Sr4Zn2SbAsBi2 in Cm by PET-OMAD-S (machine-learned potential) -> volume 31.2 Å³/atom
Al$_3$Ga$_2$PAs$_4$ in Imm2, at 1 GPa by HSE06 -> volume 22.1 Å³/atom
TiPd$_5$P in P4/mmm by mBEEF -> volume 14.7 Å³/atom
Zn$_3$Al in P6$_3$/mmc by PET-OMat-S (machine-learned potential) -> volume 15.7 Å³/atom
c-boron arsenide, +0.8% uniaxial deformation along [110] by mBEEF -> volume 13.7 Å³/atom [expt.: unstrained BAs (F-43m): volume 13.63 Å³/atom (diffraction)]
Mg$_3$Te$_2$S in Cc by r2SCAN -> volume 29.6 Å³/atom
SrHfAu$_2$ in P4/mmm by HSE06 -> volume 23.4 Å³/atom
Be$_2$CdZn$_2$Te$_5$ in I-4m2 by HSEsol -> volume 26.5 Å³/atom